Calculated properties

| Crystal | Space group | System | Theory | Remark | Result | measured |
|---|---|---|---|---|---|---|
| Rh₂Pt | Pnma | neutral Rh-site vacancy (V_Rh) (site 1 of 2), Rh-rich case, periodic cell with 24 atoms | r2SCAN | - | E_f 1.29 eV | - |
| Y3Pd8Au | Cm | Cu substituting for Pd (site 4 of 4), 1 in 24 | HSE06 | - | mean density of states in a window of roughly ±0.4 eV centred on E_F 0.280 states/eV per atom | - |
| MoGeSi | P4/mmm | substitutional Mn impurity at the Mo site (Mn_Mo) (next to 8 Ge and 2 Si), substituted fraction x = 1/8 | r2SCAN | - | mean density of states in a window of roughly ±0.4 eV centred on E_F 0.182 states/eV per atom; degree of spin polarisation around E_F 7.64 %; total spin magnetic moment of the cell 1.073 μ_B; maximum site-projected spin moment 1.955 μ_B | - |
| YInO₃(001) slab | Pnma | film 8.2 angstroms in thickness | r2SCAN | - | computed electronic band gap 2.50 eV | bulk YInO3 (P63cm): band gap 3.8 eV (powder, diffuse reflectance edge) |
| Cs₂OsCl₆(111) slab | Fm-3m | film 11.7 angstroms in thickness | r2SCAN | - | mean density of states in a window of roughly ±0.2 eV centred on E_F 0.572 states/eV per atom; degree of spin polarisation around E_F -100 %; maximum site-projected spin moment 1.541 μ_B | - |
| Ca₂PdNiAs₄ | Pm | - | HSE06 | - | computed electronic band gap 0.00 eV | - |
| HfAuCu₄ | F-43m | neutral Cu-site vacancy (V_Cu), simulation box of 24 atoms | HISS | - | mean density of states in a window of roughly ±0.4 eV centred on E_F 0.298 states/eV per atom | - |
| MgCr₆P₄ | P-6m2 | neutral P-site vacancy (V_P) (6-fold site), simulation box of 33 atoms | HISS | doubtful: the cells may be in different spin or electronic states, so their differences needn't come from the stated change | mean density of states in a window of roughly ±0.4 eV centred on E_F 0.240 states/eV per atom; degree of spin polarisation around E_F -16.76 %; total spin magnetic moment of the cell 41.43 μ_B; maximum site-projected spin moment 2.969 μ_B | - |
| MgZn₃Sn₂O₈ | C2/m | substitutional N impurity at the O site (N_O) (next to 1 Mg, 2 Sn and 1 Zn), substituted fraction x = 1/16 | HSE06 | - | computed highest occupied to lowest unoccupied eigenvalue gap 1.797 eV; total spin magnetic moment of the cell 1 μ_B; maximum site-projected spin moment 0.574 μ_B | - |
| Cu2Cr3SbS8 | R-3m | Ag substituting for Cu, 1 in 4 | HSE06 | - | mean density of states in a window of roughly ±0.4 eV centred on E_F 0.132 states/eV per atom; degree of spin polarisation around E_F 16.58 %; total spin magnetic moment of the cell 17.68 μ_B; maximum site-projected spin moment 2.877 μ_B | - |
| LaMoO₄(010) slab | C2/c | film 5.7 angstroms in thickness | HSE06 | - | ionisation energy 4.40 eV | - |
| TiPtSe₄ | - | substitutional Nb impurity at the Ti site (Nb_Ti) in a sheet, substituted fraction x = 1/6 | r2SCAN+SOC | doubtful: it includes the strain energy of another functional's geometry | substitutional energy 1.41 eV | - |